- orthorhombic TiMo3 (space group #71): EAM (force field) volume 16 Å³/atom
- tetragonal La4Sc (space group #87): optPBE-vdW volume 34 Å³/atom
- trigonal strontium metaphosphate (SrP2O6) (space group #162): PET-MAD-S 1.6 (machine-learned potential) lowest optical phonon at the zone centre (negative if imaginary) 132.3 cm⁻¹
- BaLaNb2O6 (space group P4/mmm): HSE06 calculated band gap 0.0 eV
- rhombohedral Bi2SSe2 (space group #166): LDA energy of formation -0.4 eV/atom
- tetragonal In2AlPSb2 (space group #119): PBEsol shear modulus (Hill average) 26.39 GPa, Young's modulus (Hill average) 67.87 GPa, elastic constant C11 94.01 GPa, elastic constant C12 23.83 GPa, elastic constant C13 40.73 GPa
- hexagonal ZrOsSn (space group #189): r²SCAN volume 19 Å³/atom
- monoclinic zirconium monosilicide (ZrSi) (space group #11): optB86b-vdW volume 18 Å³/atom; vs experimental value: ZrSi (Cmcm): volume 17.49 Å³/atom (diffraction)
- tetragonal Au2NiIn (space group #119): HSE06 (remark: doubtful: it includes the strain energy of another functional's geometry) energy of formation -0.1 eV/atom
- trigonal InGa3N3As (space group #156): PBEsol bulk modulus 122 GPa
- 2H-WTe2 (space group P63/mmc), +1.6% uniaxial strain along [0001], other dimensions held: vdW-DF-cx energy relative to the unstrained cell 1.382 meV/atom, uniaxial stress, positive in tension 1.046 GPa
- tetragonal BaCuTe2 (space group #119): WC density of states within about 0.2 eV of the Fermi level 0.555 states/eV per atom, mean Fermi velocity 3.913 10⁵ m/s
- monoclinic CsRbTlInTe2 (space group #6): PBEsol volume 42 Å³/atom
- trigonal MgHg2Zn3Te6 (space group #156), -1.2% uniaxial strain along [0001]: PET-OMAD-S+D3(BJ) (machine-learned potential) lowest optical phonon at the zone centre (negative if imaginary) 10.02 cm⁻¹
- rhombohedral In6AlAs6Sb (space group #160): PBEsol lowest optical phonon at the zone centre (negative if imaginary) 23.28 cm⁻¹
- monoclinic Te4Sb3AsCl4 (space group #8): PET-MAD-S 1.6+D3(BJ) (machine-learned potential) volume 32 Å³/atom